Compound & Symmetry & Case & Functional & Mean atomic volume [Å^3/atom] & measured \\
\hline
AuZrP2 & P4/nmm & - & MACE-MPA-0 (machine-learned potential) & 16.9 & - \\
tetragonal potassium trichlorocuprate(I) & I4/mmm, #139 & - & SCAN & 25.8 & - \\
monoclinic HfZrMo4O16 & C2, #5 & -0.5% isotropic strain within the (001) plane & PET-OMAD-S (machine-learned potential) & 12.7 & - \\
tetragonal TiNbN & P4/nmm, #129 & - & rSCAN & 12.8 & - \\
Rb2CsNbO4 & I-4 & - & r2SCAN & 25.4 & - \\
Ni2Se3S & C2/m & C2/m order with 33% unlike pairs & r2SCAN+D3(BJ) & 17.2 & - \\
triclinic C9H7N5 & P-1, #2 & under 4.5 GPa pressure & PET-OMAD-S+D3(BJ) (machine-learned potential) & 8.0 & C9H7N5 (P-1) at ambient pressure: volume 10.68 Å³/atom (293 K, diffraction) \\
Zr2W3Cr & R-3m & - & PET-OMat-S (machine-learned potential) & 17.8 & - \\
rhombohedral Ti2Se3 & R-3m, #166 & - & LDA & 19.6 & - \\
tetragonal GeSb2S4 & I-4m2, #119 & - & MACE-MPA-0 (machine-learned potential) & 23.4 & - \\
cubic UIrSb & F-43m, #216 & - & HSE06 & 23.4 & - \\
tetragonal CaY2Pt3 & P4/mmm, #123 & - & N12 & 20.7 & - \\
cubic perovskite potassium metaniobate & - & uniaxial strain ∥ [001]: +1% & PBEsol & 12.7 & unstrained KNbO3 (P4mm): volume 12.98 Å³/atom (diffraction) \\
Zr3Pt2Si4 & C2/m & -0.75% biaxial strain in the (010) plane & PET-OMat-S (machine-learned potential) & 16.7 & - \\
cubic BaCr4InO7 & F-43m, #216 & - & PBEsol & 13.0 & - \\
orthorhombic CsPbBr3 & Pnma & +2% uniaxial strain along [001] & MACE-MPA-0 (machine-learned potential) & 41.1 & unstrained CsPbBr3 (Pnma): volume 39.66 Å³/atom (293 K, diffraction) \\